Simulation summary

| Formula | Symmetry | Case | Functional | Remark | Calculated least direct gap [eV] | observed |
|---|---|---|---|---|---|---|
| La₃LuSe₆ | Pnnm | - | DFT-PBEsol | - | 0.21 | band gap 1.26 eV (powder, diffuse reflectance) |
| Ag₅IO₆ (pentasilver orthoperiodate) | R3̄c | at the r2SCAN geometry | G0W0@HSE06 | - | 1.67 | band gap 1.4 eV (optical) |
| BaY2CuO5 | Pnma | - | HSE06+D3 | - | 3.82 | - |
| SrHfO3 | Pnma | on the r2SCAN structure | HISS | - | 6.73 | SrHfO3 (Pnma): band gap 6.1 eV (film, spectroscopic ellipsometry) |
| BaLa2In2S7 | Pbam | - | DFT-HSE06 | - | 2.27 | - |
| alpha-anhydrous cadmium sulfate | Pmn2₁ | - | BEEF-vdW | - | 3.30 | - |
| layered monoclinic germanium disulphide | - | - | HSEsol | - | 3.46 | - |
| defect stannite HgIn₂Te₄ | - | structure from r2SCAN with the rVV10 vdW correction | G0W0@r2SCAN | - | 1.34 | band gap 0.9 eV (defect stannite, single crystal, 300 K, direct, E perpendicular to c, electroreflectance) |
| chalcopyrite lithium gallium ditelluride | - | structure from r2SCAN with the rVV10 vdW correction | LC-ωPBE | - | 7.06 | band gap 2.41 eV |
| 1T-zirconium(IV) selenide | - | - | LAK | - | 1.56 | smallest direct gap 1.61 eV |
| olivine-type Cd2GeO4 | Pnma | on the r2SCAN structure | HSE06 with spin-orbit coupling | - | 2.81 | - |
| red bronze KMo₃O₉ | - | - | HSE06+D3 | - | 1.14 | - |
| cubic calcium titanium trioxide | Pm3̄m | - | DFT-HSE06 | - | 3.93 | CaTiO3 (orthorhombic perovskite, Pnma): smallest direct gap 3.5 eV (Gamma-Gamma, approximate) |
| α-disodium molybdate | - | - | B3LYP | - | 6.32 | optical gap 4.57 eV (absorption edge from [F(R)hv]^2 plot, UV-Vis diffuse reflectance) |
| mullite-type Bi₂Fe₄O₉ | - | based on the r²SCAN + U crystal structure | GLLB-SC | - | 5.07 | Bi2Fe4O9 (Pbam): smallest direct gap 2.8 eV (film, optical) |
| wurtzite-stannite Cu2CdGeS4 | Pmn21 | - | DFT-PBE | - | 0.31 | band gap 2.05 eV (orthorhombic wurtzite-like, quoted from earlier experiment) |
| monoclinic strontium chromate(VI) | - | - | DFT-HSE06 | - | 4.46 | - |
| Ag7AsS6 | P213 | on the r2SCAN structure | an optimally tuned hybrid with spin-orbit coupling | - | 1.59 | - |
| farringtonite magnesium orthophosphate | - | - | HSE06+D3 | - | 7.30 | - |
| HoMnO3 | P63cm | - | revTPSS | 4f levels left out | 0.66 | optical gap 1.35 eV (powder, absorption edge) |
| orthorhombic lanthanum gallium oxide | Pnma | at the r2SCAN geometry | G0W0@PBE | - | 5.56 | band gap 4.4 eV (orthorhombic perovskite) |
| InAlP₂ | I4̄2d | - | B3LYP | - | 2.73 | Al0.5In0.5P (alloy, F-43m): smallest direct gap 2.61 eV (film, 6e+17 carriers per cm³, p-type cladding layer in laser structure, photoreflectance) |
| K₃GdF₆ | P2₁/c | - | DFT-r2SCAN | - | 6.45 | - |
| spinel cadmium dichromium tetraoxide | Fd3̄m | - | HSEsol | - | 4.02 | - |
| CaZn2N2 | P-3m1 | - | revTPSS | - | 0.58 | band gap 1.9 eV (crystalline CaZn2N2, powder, 300 K, optical absorption) |
| defect chalcopyrite mercury selenogallate | I4̄ | structure from r2SCAN with the rVV10 vdW correction | r2SCANh | - | 1.95 | smallest direct gap 1.95 eV (thiogallate, 300 K, optical) |
| orthorhombic calcium dibromide | - | - | DFT-PBEsol | - | 4.51 | - |
| skutterudite cobalt triantimonide | - | at the r2SCAN geometry | DD-RSH-CAM | - | 1.11 | band gap 0.23 eV (skutterudite) |
| AgBiP2S6 | P-1 | - | HSE06+D3 | - | 2.17 | band gap 1.7 eV (powder, 295 K, diffuse reflectance) |
| Li3N | P6/mmm | on the r2SCAN structure | DD-r2SCANH | - | 2.83 | - |
| rock salt lithium bromide | Fm3̄m | at the r2SCAN geometry | evGW0 | - | 8.03 | band gap 7.6 eV |
| monazite-type lead(II) chromate | - | - | HSE06, corrected for spin-orbit coupling | - | 3.09 | band gap 2.3 eV (monazite, monoclinic P21/n, optical absorption) |